First-principles data

ordered In₀.₅Al₀.₅P₀.₅Sb₀.₅ (Pmm2, #25) / GGA-PBEsol (remark: without LO-TO splitting) / highest zone-center phonon frequency 366 cm-1
BiSbSeTe₂, nanosheet, +0.8% in-plane uniaxial strain perpendicular to the shortest lattice vector / GGA-PBE (remark: without LO-TO splitting) / highest zone-center phonon frequency 172 cm-1
Pb4GeSn3 (P2) / PET-OMat-S (machine-learned potential) (remark: without LO-TO splitting) / highest zone-center phonon frequency 179 cm-1
ω-molybdenum / GGA-PBE (remark: without LO-TO splitting) / highest zone-center phonon frequency 194 cm-1
PdHf₂ (Fm-3m, #225) / GGA-PBEsol (remark: without LO-TO splitting) / highest zone-center phonon frequency 154 cm-1
Pb2OBr2 (Cmmm) / SevenNet-0 (machine-learned potential) (remark: without LO-TO splitting) / highest zone-center phonon frequency 316 cm-1
CuCrAsCl (R3m, #160) / PET-OMat-S (machine-learned potential) (remark: without LO-TO splitting) / highest zone-center phonon frequency 289 cm-1
Ti₂CO₂ (I-4m2, #119) / GGA-PBE (remark: without LO-TO splitting) / highest zone-center phonon frequency 727 cm-1
ordered CdSe₀.₅Te₀.₅ (R3m, #160), (0001)-plane biaxial strain: -2% / bond-order (force field) (remark: without LO-TO splitting) / highest zone-center phonon frequency 220 cm-1
InScO₃ (Cm, #8) / GGA-PBEsol (remark: without LO-TO splitting) / highest zone-center phonon frequency 646 cm-1
CuAu-ordered copper indium diselenide, at 2 GPa / GGA-PBEsol (remark: without LO-TO splitting) / highest zone-center phonon frequency 217 cm-1; vs lab value: CuInSe2 (I-42d) at ambient pressure: highest zone-centre phonon = 212 cm⁻¹ (unpolarised far-infrared reflectivity)
ordered GaP₀.₂₅As₀.₅Sb₀.₂₅ (R3m, #160) / GFN1-xTB (tight binding) (remark: without LO-TO splitting) / highest zone-center phonon frequency 324 cm-1